DFT results

compound  symmetry  measured  theory  V/N [Å^3/atom]
Ag₆GeO₄(SO₄)  I4₁/amd, #141  volume 14.42 Å³/atom (diffraction)  r²SCAN  14